{"formula": "rock-salt InN", "sg": "Fm-3m", "case": "+1.5% uniaxial strain along [110]", "measured": "InN (F-43m): highest zone-centre phonon = 457 cm⁻¹ (film, Raman scattering)", "xc": "optB88-vdW", "remark": "without LO-TO splitting", "maximum zone-center phonon frequency (no LO-TO splitting) [cm-1]": 278}
{"formula": "CaLa2Te3", "sg": "No. 164", "xc": "PBEsol", "remark": "without LO-TO splitting", "maximum zone-center phonon frequency (no LO-TO splitting) [cm-1]": 170}
{"formula": "AlCTa2 MAX phase", "case": "(11-20) in-plane biaxial strain of -1%", "xc": "PET-MAD-S 1.6 (machine-learned potential)", "remark": "without LO-TO splitting", "maximum zone-center phonon frequency (no LO-TO splitting) [cm-1]": 621}
{"formula": "Au2CuIn", "sg": "I4/mmm", "xc": "PBEsol", "remark": "without LO-TO splitting", "maximum zone-center phonon frequency (no LO-TO splitting) [cm-1]": 163}
{"formula": "L12 GePt3", "sg": "No. 221", "xc": "PBEsol", "remark": "without LO-TO splitting", "maximum zone-center phonon frequency (no LO-TO splitting) [cm-1]": 182}
{"formula": "Al7NP6", "sg": "No. 119", "xc": "PET-OMAD-S (machine-learned potential)", "remark": "without LO-TO splitting", "maximum zone-center phonon frequency (no LO-TO splitting) [cm-1]": 526}
{"formula": "MgCd3S2Te2", "sg": "Cm", "xc": "r²SCAN", "remark": "without LO-TO splitting", "maximum zone-center phonon frequency (no LO-TO splitting) [cm-1]": 332}
{"formula": "GaLi2Te4Tl", "sg": "No. 82", "xc": "r²SCAN", "remark": "without LO-TO splitting", "maximum zone-center phonon frequency (no LO-TO splitting) [cm-1]": 329}
{"formula": "PH2F3", "sg": "Cmcm", "case": "at 1 GPa", "xc": "r2SCAN+D3(BJ)", "remark": "doubtful: it relaxed to a cell whose proportions differ from the given one's by over 8%; without LO-TO splitting", "maximum zone-center phonon frequency (no LO-TO splitting) [cm-1]": 2669}
{"formula": "Y2Co2RhPb", "sg": "C2/m", "xc": "PBEsol", "remark": "without LO-TO splitting", "maximum zone-center phonon frequency (no LO-TO splitting) [cm-1]": 273}
{"formula": "NiSnTe2", "sg": "No. 166", "xc": "PBEsol", "remark": "without LO-TO splitting", "maximum zone-center phonon frequency (no LO-TO splitting) [cm-1]": 174}
{"formula": "Si7Sn", "sg": "No. 121", "case": "at 4 gigapascals", "xc": "r²SCAN", "remark": "without LO-TO splitting", "maximum zone-center phonon frequency (no LO-TO splitting) [cm-1]": 532}
{"formula": "Mo2S8WZr", "sg": "No. 187", "xc": "GFN1-xTB (tight binding)", "remark": "doubtful: it relaxed to a cell whose proportions differ from the given one's by over 8%; without LO-TO splitting", "maximum zone-center phonon frequency (no LO-TO splitting) [cm-1]": 416}
{"formula": "HfSn2", "sg": "Cmcm", "case": "-0.75% biaxial strain in the (001) plane", "xc": "HSE06", "remark": "without LO-TO splitting", "maximum zone-center phonon frequency (no LO-TO splitting) [cm-1]": 183}
{"formula": "GaN3Sc2", "sg": "No. 139", "case": "(001) in-plane biaxial strain of -1%", "xc": "r²SCAN", "remark": "without LO-TO splitting", "maximum zone-center phonon frequency (no LO-TO splitting) [cm-1]": 659}
{"formula": "magnesium hexafluorosilicate", "sg": "No. 225", "xc": "PBEsol", "remark": "without LO-TO splitting", "maximum zone-center phonon frequency (no LO-TO splitting) [cm-1]": 734}